First-principles data

formula & space group & case & method & remark & result & experiment \\
\hline
SrY2Si3O10 & P-1 & - & r²SCAN & - & volume 13 Å³/atom & volume = 12.83 Å³/atom (diffraction) \\
Co2Be3 & Cmcm & - & r²SCAN & - & volume 9 Å³/atom & - \\
SrMgPd & P21/c & - & r2SCAN, from the optical spectrum & - & plasma energy of the free electrons 3.78 eV & - \\
Li2MnV(PO4)2 & P21/m & temperature: 300, mass of: Li, mass: 1.0 & Boltzmann equation in r2SCAN, with Li's mass set to 1 & without scattering by spins & mean lattice thermal conductivity at 300 K by the Boltzmann equation in r2SCAN, with one element's mass changed 4.68 W/(m K); lattice thermal conductivity in its best direction at 300 K by the Boltzmann equation in r2SCAN, with one element's mass changed 5.28 W/(m K); lattice thermal conductivity in its worst direction at 300 K by the Boltzmann equation in r2SCAN, with one element's mass changed 3.83 W/(m K); ratio of the best direction's lattice thermal conductivity to the worst's at 300 K by the Boltzmann equation in r2SCAN, with one element's mass changed 1.38; mean lattice thermal conductivity with one isotope of each element at 300 K by the Boltzmann equation in r2SCAN, with one element's mass changed 4.68 W/(m K); lattice thermal conductivity along a at 300 K by the Boltzmann equation in r2SCAN, with one element's mass changed 4.92 W/(m K) & - \\
SrPtIn & Pnma & - & the Boltzmann equation for a metal (r2SCAN, scaled by Ziman's formula, with PBEsol's spin-orbit correction) & - & phonon-limited resistivity at 77 K by Ziman's formula in r2SCAN, with any correction for spin-orbit coupling 6.49 μΩ cm & - \\
CaVOS2 & C2/m & - & HSE06 & - & calculated band gap 0.0 eV & - \\
Ag2CdSiTe4 & I-42m & - & HSE06 & - & calculated least direct gap 1.11 eV; calculated band gap with spin-orbit coupling 0.88 eV & - \\
Y3Au3Sb4 & I-43d & - & r2SCAN+rVV10 & - & energy of formation -0.9 eV/atom & - \\
CaCuGa4 & Cmcm & - & r²SCAN & - & spread of the superconducting gap over the Fermi surface in r2SCAN 42 %; coherence length without defects in r2SCAN 487 nm; London penetration depth without defects 44 nm; product of λ and the phonons' mean square energy in r2SCAN 114 meV²; logarithmic mean energy of the phonons that couple in r2SCAN 11.6 meV & - \\
MgHf4N5 & I4/m & - & G0W0@r2SCAN & - & lifetime of electrons at 2 eV by G0W0 8.1 fs; inelastic mean free path of electrons at 2 eV by G0W0 6.1 nm; inelastic mean free path of electrons at 5 eV by G0W0 0.9 nm; lifetime of holes at 2 eV by G0W0 4.7 fs; inelastic mean free path of holes at 2 eV by G0W0 3.8 nm & - \\
vanadyl phosphate & P4/n & - & r²SCAN & - & volume 11 Å³/atom & VO(PO4) (Pnma): volume = 11.87 Å³/atom (diffraction) \\
Ba3AlO5 & I4/mcm & - & r²SCAN & - & volume 17 Å³/atom & - \\
NaSrAs & P-62m & bands: r2scan, direction: fastest, kelvin: 300, field: 100, length: 50 & Monte Carlo on r2SCAN's valleys & - & mean velocity of electrons over their first 50 nm at 100 kV/cm 2.21 10⁷ cm/s; electron mobility along the field by Monte Carlo 400 cm²/(V s) & - \\
Na4CuO3 & Cc & - & Meep, on r2SCAN+U with the gap of HSE06 & - & wire-grid extinction ratio at 193 nm 13.1 dB; wire-grid transmittance at 193 nm 43 % & - \\
Na4Ni5O10 & P-1 & - & r2SCAN+U & the magnetic order is undecided & largest atomic moment 1.66 μB; magnetisation 0.00 T; lead of parallel spins over the best other order -4 meV per magnetic atom & - \\
Ag6BiF12 & R-3 & - & r²SCAN & - & energy of formation -1.5 eV/atom & - \\
YSbSe3 & P21/m & - & r²SCAN & - & shear modulus 12 GPa; Young's modulus 31 GPa & - \\
hafnium pentatelluride & Cmcm & - & r²SCAN & - & transmittance of daylight through a film 10 nm thick 42 %; plasmonic quality −ε1/ε2 at 633 nm 0.00; reflectance at 633 nm 47 %; contrast of the reflectance between polarisations at 633 nm 31 points & - \\
Er2TeSe & R-3m & - & r2SCAN+rVV10 & - & shear modulus 33 GPa; Young's modulus 86 GPa & - \\
Y5Ga2Sb2 & Cmce & - & r2SCAN+rVV10 & - & energy of formation -1.0 eV/atom & - \\
Hf5BN4 & Cmcm & - & r²SCAN & - & volume 12 Å³/atom & - \\
FeCo & Fd-3m & (100) surface & r²SCAN & - & work function 3.8 eV & - \\
AgHgSeF & Pmma & (111) surface & r²SCAN & - & surface energy 0.2 J/m2 & - \\
Ac6OsO12 & R-3 & - & Meep, on r2SCAN with the gap of HSE06 & - & wire-grid extinction ratio at 193 nm 7.7 dB; wire-grid transmittance at 193 nm 61 % & - \\